cesium chloride (space group No. 221), in the unit cell of CsBr by r2SCAN meta-GGA → calculated energy gap 5.40 eV [measured: unstrained CsCl (CsCl type, Pm-3m): band gap = 8.3 eV (mostly low-temperature values)]
H-LaBO3 (space group P21/m) by HSE06 hybrid DFT → calculated energy gap 6.26 eV
marcasite-type iron diphosphide by GW (G0W0@PBE) → calculated energy gap 0.54 eV [measured: band gap = 0.4 eV (C18)]
Ca6SiGeO2 (space group No. 44) by r2SCAN meta-GGA → calculated energy gap 0.44 eV [measured: Ca6SiGeO2 (alloy, Pnma): band gap = 0.84 eV (diffuse reflectance)]
SrPbTi2O6 (space group No. 121), biaxially strained by +0.5% in the (001) plane by DFT (PBEsol) → calculated energy gap 1.89 eV [measured: Pb0.5Sr0.5TiO3 (alloy): optical gap = 3.55 eV (film)]
WTiMo2Te8 (space group No. 8), under biaxial strain of +1.5% in the (100) plane, other dimensions fixed by DFT-LDA → calculated energy gap 0.00 eV
ScCu2GaO4 (space group No. 164), in the unit cell of ScCu2InO4 by GW (G0W0@PBE) → calculated energy gap 1.56 eV
BaAg2SnSe4 (space group I222) by PBE0 → calculated energy gap 1.39 eV [measured: band gap = 1.42 eV (orthorhombic)]
Ca2In3As3 (space group No. 99), under uniaxial strain of +1% in the [110] direction, other dimensions fixed by r2SCAN meta-GGA → calculated energy gap 0.00 eV
ZrWSe2Te2 (space group No. 156) by DFT-LDA → calculated energy gap 0.00 eV
SnSi2O6 (space group No. 5) by HSE06@PBE → calculated energy gap 5.35 eV
AlB3N4 (space group No. 156), biaxially strained by -2% in the (11-20) plane by HSE06 hybrid DFT → calculated energy gap 4.88 eV
ilmenite-type manganese metastannate (space group No. 148) by SCAN → calculated energy gap 0.60 eV
Cd6S5Se (space group No. 156), biaxially strained by -0.8% in the (10-10) plane by HSE06@PBE → calculated energy gap 1.70 eV
B3V3N8 (space group P-6), -1.5% uniaxial strain along [1-100] by r2SCAN meta-GGA → calculated energy gap 0.19 eV
IrRh2Al3 (space group C2/m), -2.4% biaxial strain in the (001) plane by DFT (PBEsol) → calculated energy gap 0.00 eV